Compound & Space group & System & Functional & Remark & Result & experiment \\
\hline
InTaO$_4$ & Pnc2 & - & HSE06 & - & calculated widest gap near the Fermi level 5.118 eV; calculated gap between filled and empty levels 5.118 eV & - \\
Na2SnF6 & P-31m & - & HSE06 & - & calculated widest gap near the Fermi level 7.741 eV; calculated gap between filled and empty levels 7.741 eV & - \\
MgCd4SeTe4 & Cm & Sb substituting for Te (site 1 of 4), 1 in 12 & HSE06 & - & calculated widest gap near the Fermi level 1.485 eV; calculated gap between filled and empty levels 0.000 eV & - \\
CdI2-type SiS$_2$ & - & - & LDA & - & calculated widest gap near the Fermi level 1.274 eV; calculated gap between filled and empty levels 1.274 eV & - \\
GaAl$_3$PAs$_3$ & Amm2 & - & HSE06 & - & calculated widest gap near the Fermi level 2.051 eV; calculated gap between filled and empty levels 2.051 eV & - \\
kesterite Cu$_2$ZnSnSe$_4$ & I$\bar{4}$ & - & PBE0-1/3+SOC & - & calculated widest gap near the Fermi level 2.115 eV; calculated gap between filled and empty levels 2.115 eV & band gap 1.0 eV \\
CdZn$_3$S$_3$Se & P3m1 & neutral Zn monovacancy (site 5 of 6), periodic cell with 48 atoms & HSE06 & doubtful: the moment doesn't fit the electron count, so bands are partly filled on this k-mesh & calculated widest gap near the Fermi level 1.832 eV; calculated gap between filled and empty levels 0.000 eV; net spin moment of the cell 1 μB; largest spin moment on one atom 0.450 μB & - \\
Cd2SSe & Pmm2 & Hg substituting for Cd (site 5 of 6), 1 in 16 & r2SCAN-L & - & calculated widest gap near the Fermi level 0.875 eV; calculated gap between filled and empty levels 0.875 eV & - \\
GeS$_2$ & I$\bar{4}$2d & Te-on-S substitution, doped with 12.5% tellurium & HISS & - & calculated widest gap near the Fermi level 3.121 eV; calculated gap between filled and empty levels 3.121 eV & undoped GeS2 (amorphous): optical gap 3.07 eV \\
layered LiNbO$_2$ & - & Sc-on-Nb substitution, substitution level 1/8 & DD-PBE0 & doubtful: a hybrid seldom loses a moment, so this one has probably kept a false state from its start & calculated widest gap near the Fermi level 0.940 eV; calculated gap between filled and empty levels 0.000 eV; net spin moment of the cell 0.172 μB; largest spin moment on one atom 0.039 μB & - \\
MgCd$_5$S$_6$ & R3 & Sb-on-S substitution (site 4 of 4), doped with 16.7% antimony & r²SCAN & - & calculated widest gap near the Fermi level 0.834 eV; calculated gap between filled and empty levels 0.000 eV & - \\
HfNb3O6 & R-3 & Ta substituting for Hf, 1 in 4 & HSE06 & - & calculated widest gap near the Fermi level 1.223 eV; calculated gap between filled and empty levels 0.484 eV; net spin moment of the cell 1 μB; largest spin moment on one atom 0.069 μB & - \\